DD-r2SCANH gives OI-hafnium oxide (+2% [100] uniaxial strain) a computed minimum direct band gap of 6.686 eV. Experimentally, unstrained HfO2 (monoclinic, P21/c) has a smallest direct gap of 5.61 eV (powder, 300 K, diffuse reflectance). PET-MAD-S 1.6+D3(BJ) (machine-learned potential) predicts that C6Br6 (P21/c, no. 14) has a heat of formation of 0.05 eV atom⁻¹. SevenNet-0 (machine-learned potential) gives SrMg2F6 (C2/m) (remark: without LO-TO splitting) a top zone-centre optical mode of 458 cm^-1. HSE06 gives CuHgBeS3 (Imm2, no. 44) a density of electronic states g(E) within roughly 0.2 eV on either side of the Fermi level of 0.216 states/eV per atom. LDA predicts that Cd3STe2 (Imm2, no. 44) (fixed Hg3STe2 cell) has a computed minimum direct band gap of 0.307 eV. PET-OMAD-S (machine-learned potential) gives Zn2CaCs2S4 (C2/m, no. 12) a Voigt–Reuss–Hill shear modulus of 9.76 GPa, an E_VRH of 26.25 GPa, a ν_VRH of 0.345, a longitudinal acoustic velocity (polycrystalline average) of 3.179 km s⁻¹, a polycrystalline shear wave velocity of 1.547 km s⁻¹ and a θD from elastic constants of 175.7 K. GLLB-SC gives CaGa4O7 (C2/c) (+1% uniaxial strain along [010]) an electron band mass of 0.42 m_e. SevenNet-0 (machine-learned potential) predicts that MnBeSe2 (I-42d, no. 122) has a heat of formation of -0.57 eV atom⁻¹. rSCAN gives SnZrSe2S2 (P-4, no. 81) an electron band mass of 0.65 m_e. PBEsol gives ZnMgS2 (P3m1, no. 156) a heat of formation of -1.10 eV atom⁻¹. GW (G₀W₀@PBE) gives rhombohedral TaBiBa2O6 (-2.4% [11-20] uniaxial strain) (remark: doubtful: the cells may differ in a second way, such as a distortion that only some of them made, so their differences needn't come from the stated change) a computed band gap of 3.27 eV. As measured, TaBiBa2O6 (R-3) has a band gap of 3.2 eV (film, 40 nm, optical absorption). OFR2 predicts that Sc4O3 (I4/mmm) has a density of electronic states g(E) within roughly 0.2 eV on either side of the Fermi level of 0.644 states/eV per atom. MACE-MPA-0 (machine-learned potential) gives Cu6Ge (R-3m, no. 166) a lowest q = 0 optical phonon frequency ν_opt (minus sign if imaginary) of 76.86 cm^-1. r²SCAN predicts that 1T-PdSe2 (P-3m1) (+2.4% shear strain between [0001] and [1-100]) has a mean nearest-neighbour (NN) spacing of 2.526 angstrom, a shortest Pd nearest-neighbour distance of 2.526 angstrom and a distance from palladium to the furthest atom in its first coordination sphere of 2.528 angstrom. SG4 predicts that Ga2Ru2Ca3Sr (Cm, no. 8) ([010], [100] shear strain component = +1.12%) has a computed band gap of 0.00 eV. rMGGAC predicts that CoKBr3 (P63/mmc, no. 194) (spin-paired calculation) has a density of electronic states g(E) within roughly 0.2 eV on either side of the Fermi level of 0.999 states/eV per atom.